Calculated properties

- In4Ga4As3Sb5 in Pmm2, neutral As interstitial, 32-atom cell, from the pure elements: r²SCAN+D3(BJ) defect formation energy 2.33 eV
- V4W5 (001) surface in No. 12, 19.5 Å thin film: GGA-PBEsol surface energy 3.93 J/m2
- MgZn4O5 in Immm, (010) surface, 4.3 Å film: HISS ionization energy 6.32 eV
- MgTa2S4 in Imm2: r²SCAN lattice constant a 3.345 Å, lattice constant b 13.38 Å, lattice constant c 5.733 Å
- PdNi2InSb in No. 156: AM05 density of states within about 0.4 eV of the Fermi level 0.547 states/eV per atom
- Fe5WSi4 in P4/mmm: HSEsol theoretical band gap 0.00 eV
- TiAuCu2 in Fm-3m: HSE06 theoretical band gap 0.00 eV
- LiO3 in Imm2, (010) surface, 5.0 Å film: r²SCAN density of states within about 0.2 eV of the Fermi level 0.190 states/eV per atom
- Na2MgSnSe4 in No. 82: LDA hole mass (harmonic mean over directions) 0.497 m_e
- AgAlS2 in P3m1, Ru substituting for Ag, 1 in 9: HSE12 (remark: doubtful) theoretical widest gap near the Fermi level 2.369 eV; vs expt.: undoped AgAlS2 (I-42d): band gap 3.13 eV (single crystal, room-temperature gap)
- Na4InBr5, slab cut parallel to the (100) plane, ~14 Å slab cut parallel to {310} of the cubic parent structure, with Li occupying the outermost Na sites: optB88-vdW theoretical smallest direct gap 2.371 eV
- Ba4ZnCdAs2Sb2 in Cm: BLYP+D3(BJ) (remark: doubtful: it includes the strain energy of another functional's geometry) energy of formation -1.04 eV/atom
- lutetium polonide (LuPo) in No. 225: r²SCAN lattice constant a 6.209 Å, density 10.65 g/cm³, mean distance to the nearest neighbour 3.104 Å, shortest distance between two atoms 3.104 Å; vs expt.: a = 6.159 Å (X-ray diffraction)
- FeCo2Ni2 (11-20) surface in No. 160, 7.4 Å thin film: MACE-MPA-0 (machine-learned potential) surface energy 2.48 J/m2
- Ru2Co3Ni in Pm, neutral Ru vacancy (site 2 of 4), 36-atom cell: GAM density of states within about 0.4 eV of the Fermi level 1.223 states/eV per atom, spin polarisation near the Fermi level -33.04 %, net spin moment of the cell 41.14 μB, largest spin moment on one atom 1.910 μB
- FeCo5 in No. 189: EAM (force field) volume 11.2 Å³/atom
- Lu3TlC in No. 221: optB88-vdW density of states within about 0.4 eV of the Fermi level 0.262 states/eV per atom
- Ta4W5 (10-10) surface in No. 164, 7.8 Å thin film: HSE06 (remark: doubtful: it includes the strain energy of another functional's geometry) surface energy 3.66 J/m2
- MnZnTi2O6 in No. 146, In incorporated on the Zn sublattice, 1/4 substitution: optPBE-vdW net spin moment of the cell 19 μB, largest spin moment on one atom 4.304 μB
- BaCoRhGe2 (100) surface in No. 119, 4.1 Å thin film: GGA-PBEsol density of states within about 0.2 eV of the Fermi level 0.698 states/eV per atom
- MgVGe (100) surface in No. 129, 5.7 Å thin film: AM05 (remark: doubtful: it includes the strain energy of another functional's geometry) surface energy 1.70 J/m2
- RbPdF6 in R-3m, (11-20) surface, 3.9 Å film: HSE06 (remark: doubtful: the cells may be in different spin or electronic states, so their differences needn't come from the stated change) density of states within about 0.2 eV of the Fermi level 0.457 states/eV per atom
- LiLuTe2 in No. 164, neutral H interstitial, 36-atom simulation cell, with respect to the elemental phases: SevenNet-0 (machine-learned potential) defect formation energy 0.25 eV
- Sr4RuGaO8 in No. 65, neutral Sr vacancy defect (site 1 of 2), 28-atom simulation cell: PBE0-1/3 (remark: not the ground state) net spin moment of the cell 4 μB